La6WO12 (R-3, No. 148) / DD-r²SCANH with spin-orbit coupling / calculated band-gap energy 5.29 eV
Cu2HgSnTe2Se2 (C2, No. 5) / HSE06+D3 / calculated band-gap energy 0.51 eV
Sr2InTaO6 (P2_1/c, No. 14), start: r²SCAN / GW (G0W0 from r²SCAN) / calculated band-gap energy 6.48 eV [experiment: band gap = 3.84 eV (powder, diffuse reflectance)]
LiMg4Sc(PO4)4 (P-1, No. 2) / HSE06 hybrid DFT / calculated band-gap energy 6.49 eV
η-Hf3N2 (R-3m, No. 166) / r2SCAN meta-GGA / calculated band-gap energy 0.00 eV
zirconium nitride fluoride (P2_1/c, No. 14) / HSE06 hybrid DFT / calculated band-gap energy 3.29 eV
Hg2CdTe2S (P3m1, No. 156) / r²SCAN+rVV10 / calculated band-gap energy 0.00 eV
Ga8BiAs7 (F-43m, No. 216) / HSEsol / calculated band-gap energy 0.63 eV